First-principles data

Task: estimate the PET-OMat-S+D3(BJ) (machine-learned potential) result for orthorhombic yttrium indium oxide (YInO3) (No. 62).
Answer: average volume per atom 13.1 Å3/atom
When YInO3 (P63cm) is measured, the volume is 13.86 Å³/atom (diffraction).

Q: What does PBEsol give for ReAlSn (I4mm)?
A: The incompressibility is 179 GPa.